DFT results

B2NP (P-6m2, hexagonal) by GFN1-xTB (tight binding) (remark: doubtful: it relaxed to a cell whose proportions differ from the given one's by over 8%; without LO-TO splitting) -> ω_max(Γ) 1362 cm-1
Ge2MoCrTe6, 2D slab, -2% biaxial strain in its plane by DFT (PBEsol) -> net magnetization 0.6 μ_B/atom
CdMnSSe (P3m1), spins ferromagnetic by PBE+D2 (remark: doubtful: it includes the strain energy of another functional's geometry) -> formation energy per atom -0.5 eV atom⁻¹
Ag4Cu3Al (Pmm2, orthorhombic), +3% biaxial strain in the (100) plane by DFT-LDA -> density of states within about 0.2 eV of the Fermi energy 0.319 states/eV per atom, strain energy per atom 14.79 meV atom⁻¹, ⟨σ_∥⟩ (tension positive) 5.460 GPa
rock salt PbS, +4.5% uniaxial strain along [110], other dimensions held by GW (G₀W₀@LDA) -> calculated band-gap energy 0.8 eV [measured: unstrained PbS (Fm-3m): band gap 0.42 eV (300 K)]
Co3Fe (Pm-3m, cubic) by DFT (PBEsol) -> net magnetization 1.8 μ_B/atom
KTaO3 (Pm-3m, cubic), +0.8% biaxial strain in the (111) plane by GW (G₀W₀@LDA) -> calculated lowest direct band-gap energy E_dir 4.217 eV [measured: unstrained KTaO3 (Pm-3m): smallest direct gap 4.15 eV (295 K, spectroscopic ellipsometry)]
Mg2AgCd (Fm-3m, cubic) by WC (remark: without LO-TO splitting) -> ω_max(Γ) 247 cm-1
LaGa2 (P6/mmm, hexagonal) by DFT (PBE) -> D(E_F) 0.527 states/eV per atom, average Fermi velocity 4.845 10⁵ m/s
K5CuSe3 (P-62m, hexagonal), +0.75% biaxial strain in the (0001) plane by PET-OMat-S (machine-learned potential) -> strain energy per atom 0.587 meV atom⁻¹, ⟨σ_∥⟩ (tension positive) 0.337 GPa
AgYO2 (P6_3/mmc, hexagonal), -0.5% biaxial strain in the (11-20) plane by DFT (PBEsol) -> calculated lowest direct band-gap energy E_dir 2.889 eV
Cd2AsCl (P3m1, trigonal), -3.6% biaxial strain in the (0001) plane by CHGNet 0.3.0 (machine-learned potential) -> cell volume per atom 31 Å³/atom
AgGaTe2 (I4/mcm, tetragonal) by DFT-LDA (remark: doubtful: it includes the strain energy of another functional's geometry) -> formation energy per atom 0.1 eV atom⁻¹ [measured: AgGaTe2 (I-42d): formation enthalpy -119.6 kJ/mol (298 K, EMF)]
wurtzite CdTe, -0.5% uniaxial strain along [0001] by DFT (PBE) -> cell volume per atom 36 Å³/atom [measured: unstrained CdTe (F-43m): volume 34.01 Å³/atom (diffraction)]
HfVS4 (I-4m2, tetragonal), at 5 GPa by DFT (PBEsol) -> cell volume per atom 18 Å³/atom
In3GaN4 (P6_3mc, hexagonal) by DFT-LDA -> calculated lowest direct band-gap energy E_dir 0.216 eV
Ga5As3Sb2 (C2, monoclinic) by DFT (PBE) -> calculated band-gap energy 0.0 eV [measured: GaAs0.6Sb0.4 (alloy, F-43m): band gap 0.95 eV (298 K, E0 transition; flash-evaporated films and bulk samples, optical measurement)]
BiMnO3 (P4mm, tetragonal) by DFT-LDA -> spin polarization around the Fermi energy 67.71 %, maximum spin magnetic moment on a single atom 3.784 μ_B [measured: BiMnO3 (monoclinic perovskite, C2): ordered moment 3.2 μB (for Mn, 20 K, neutron powder diffraction)]
Ce2BiO2 (I4/mmm, tetragonal), +3% biaxial strain in the (100) plane by SCAN -> calculated band-gap energy 0.0 eV
WMo3Si8 (C2/m), -0.8% biaxial strain in the (001) plane by SevenNet-l3i5 (machine-learned potential) -> cell volume per atom 14 Å³/atom
W3Mo (R-3m, rhombohedral) by DFT (PBEsol) -> formation energy per atom 0.0 eV atom⁻¹
MnSi2 (I4/mcm) by DFT (PBE) -> min. optical phonon freq. at Γ (imag. as negative) 126.0 cm-1
YScInN3 (P3m1, trigonal) by r2SCAN+D3(BJ) -> calculated band-gap energy 1.5 eV
MnFePtNi (Pmm2, orthorhombic), +2% biaxial strain in the (010) plane by DFT (PBE) (remark: doubtful) -> calculated band-gap energy 0.0 eV